Simulation summary

Sr3SnO (strontium tin oxide) (Pm-3m), using the Ca3SnO cell parameters / DFT-LDA / density of states N(E) averaged over approximately E_F ± 0.2 eV 0.045 states/eV per atom
lead sulfite (PbSO3) (P2_1/m), +2.25% biaxial strain in (010), no Poisson relaxation / GGA-PBEsol / electron effective mass 0.63 m_0
CoNi3Si8 (cobalt nickel silicide) (Pmmm), biaxially strained by -1% in the (001) plane / PET-MAD-S 1.6 (machine-learned potential) / strain-induced change in total energy 2.642 meV per atom / direction-averaged in-plane stress σ_ip (positive for tension) -3.374 GPa
HfTi3Si4 (hafnium titanium silicide) (Pmmm) / PET-OMAD-S (machine-learned potential) / atomic volume 14.9 Å³/atom
GeSi11 (Cm), -2.4% biaxial strain in the (001) plane, other dimensions held / MACE-MPA-0 (machine-learned potential) / strain-induced change in total energy 15.56 meV per atom / direction-averaged in-plane stress σ_ip (positive for tension) -5.200 GPa
PdNiAu2Sn4 intermetallic (P-3m1), biaxially strained by +1.2% in the (0001) plane / MACE-MPA-0 (machine-learned potential) / atomic volume 21.6 Å³/atom
CoSb2 (Pnnm), -1% uniaxial strain along [010] / GGA-PBE / density of states N(E) averaged over approximately E_F ± 0.2 eV 0.319 states/eV per atom
NaNbS2 (P63/mmc), -2.25% biaxial strain in the (0001) plane / GGA-PBE / lowest zone-center optical phonon frequency (negative if imaginary) 52.07 1/cm
zinc-blende InP (F-43m), +3% biaxial strain in the (001) plane / CHGNet 0.3.0 (machine-learned potential) / lowest zone-center optical phonon frequency (negative if imaginary) 184.6 1/cm
LiPd (P-6m2), +3% biaxial strain in the (10-10) plane / r²SCAN / atomic volume 14.4 Å³/atom; vs expt.: unstrained LiPd (P-6m2): volume = 13.76 Å³/atom (diffraction)
Cu2SnP2Cl2 (Fmm2) / WC / theoretical bandgap 0.00 eV
Hg5S2Se2Te (R3m) / DFT-LDA / formation energy from the elements -0.23 eV per atom